zinc-blende BeSe (F-43m); PBEsol; average volume per atom 16.9 Å³/atom
SbAs (R3m); r2SCAN; average volume per atom 26.7 Å³/atom; vs experiment: SbAs (R-3m): volume = 25.35 Å³/atom (diffraction)
NdB4 (P4/mbm); BEEF-vdW; average volume per atom 10.8 Å³/atom; vs experiment: volume = 10.56 Å³/atom (diffraction)
cubic NiSc (Pm3̄m); revPBE; unit-cell parameter a 3.193 Å; vs experiment: a = 3.171 Å (CsCl type)
CaTi2O4-type Cr₂MgO₄; r2SCAN+D4; average volume per atom 9.2 Å³/atom; vs experiment: Cr2MgO4 (Fd-3m): volume = 10.32 Å³/atom (293 K, diffraction)
α-La₂S₃; HSE06+D3; computed direct band gap 1.61 eV; vs experiment: La2S3 (γ, Th3P4-defect structure, I-43d): optical gap = 2.9 eV
triclinic Nb₂S₁₁Tl₄ (P1̄); SCAN; computed direct band gap 1.44 eV
CsCl-type MgY; HSEsol; isotropic modulus of rigidity 26.5 GPa; effective isotropic Young modulus Y 66.6 GPa; Poisson's ratio (polycrystalline average) 0.257; stiffness matrix element C11 61.1 GPa; stiffness matrix element C12 37.9 GPa; stiffness matrix element C13 37.9 GPa; vs experiment: shear modulus = 26.8 GPa (Voigt average from measured stiffnesses), C11 = 53.3 GPa, C12 = 36.4 GPa